{"formula": "GaIn₃SSe₃", "sg": "Cm", "xc": "rev-vdW-DF2", "computed energy band gap [eV]": 0.36}
{"formula": "C₄Mo₃Ti₃", "sg": "P3m1", "xc": "HSE06", "computed energy band gap [eV]": 0.00}
{"formula": "Cr₂NiO₆Sn", "sg": "R3", "case": "biaxially strained by +1.5% in the (112̄0) plane", "xc": "r²SCAN", "computed energy band gap [eV]": 2.15}
{"formula": "Al₅Ir₂Nb", "sg": "I4/mmm", "case": "lattice fixed to that of NbNi₂Al₅", "xc": "HSE06", "computed energy band gap [eV]": 0.00}
{"formula": "Al₄Co₂Pt", "sg": "C2/m", "case": "ordered, space group R3̄m, 100% unlike pairs", "xc": "r²SCAN", "computed energy band gap [eV]": 0.00}
{"formula": "FeSbTe", "sg": "P2₁/c", "case": "[100] axis strained uniaxially by +1.5%", "xc": "HSE06", "computed energy band gap [eV]": 0.75}
{"formula": "Ni₄PdPt₃", "sg": "Pmm2", "xc": "HSE06", "computed energy band gap [eV]": 0.00}
{"formula": "IrMnZn₄", "sg": "Immm", "xc": "HSE06", "remark": "not the ground state", "computed energy band gap [eV]": 0.00}
{"formula": "Br₂CrI", "sg": "C2", "case": "ferromagnetic (100) planes stacked antiferromagnetically", "xc": "TASK", "computed energy band gap [eV]": 1.33}
{"formula": "chalcopyrite copper gallium sulfide", "case": "[100] axis strained uniaxially by -0.75%", "xc": "evGW@r2SCAN", "computed energy band gap [eV]": 2.10, "observed": "unstrained CuGaS2 (chalcopyrite, I-42d): band gap = 2.4 eV"}
{"formula": "C₁₀H₈Br₂I₂Sb₂Pt", "sg": "P1̄", "xc": "rVV10", "computed energy band gap [eV]": 0.00}
{"formula": "SSe₅Sn₂Ti", "sg": "P3m1", "xc": "LDA (VWN)", "computed energy band gap [eV]": 0.20}